When a 2D sheet of rhombohedral Br2CY2 (R-3m) (1 layer) is calculated with LDA (VWN), the calculated bandgap energy is 0.80 eV.
We ran r²SCAN-L on neutral antisite Al on the Cu sublattice (Al_Cu) in tetragonal Al9Cu2Ir (P4/mmm) (48-atom cell) and found that its near-Fermi-level density of states (DOS, window half-width ≈ 0.4 eV) is 0.349 states/eV per atom.
We ran DFT (r2SCAN) on a substitutional B impurity at the Si site (B_Si) in trigonal Fe3NbO14Si2Sr3 (P321) (1 in 6) (remark: not the ground state) and found that its substitutional energy is 3.67 eV.
In the lab, Cu2ZnI4 (I-42m) shows a band gap of 3.1 eV (film, optical absorption). When a neutral Cu interstitial in Cu2ZnI4 (P-42m) (28-atom cell) is calculated with r²SCAN+D3(BJ), the calculated largest eigenvalue gap in the neighborhood of the Fermi level is 0.997 eV and the calculated electronic gap between occupied and empty levels is 0.111 eV.
We ran DFT (r2SCAN) on the (001) surface of Ni4Al (I4/m) (3.5 Å film) and found that its mean nearest-neighbour (NN) spacing is 2.386 angstrom, its z_max − z_min of the slab's atomic positions is 1.914 angstrom and its minimum atomic pair distance r_min is 2.371 angstrom.
When a substitutional Ga impurity at the Pt site (Ga_Pt) (site 1 of 2) in tetragonal Cu3Pt4 (I4/mmm) (1 in 20) is calculated with DFT (r2SCAN), the unit cell dimension a is 2.740 angstrom, the lattice constant c is 25.49 angstrom, the ⟨d⟩ from the doped site to its 12 NNs is 2.709 angstrom and the relative change in mean atomic volume is -0.155 %.
When a (100) slab of monoclinic HfNb2Sn (P2_1/m) (12.7 Å film) is calculated with HSE12 (remark: doubtful: it includes the strain energy of another functional's geometry), the E_surf is 2.37 J/m².
When a neutral Ga vacancy (site 1 of 3) in Ga7N3As4 (R3) (42-atom cell) is calculated with DFT (r2SCAN), the largest atomic spin magnetic moment is 0.106 μ_B.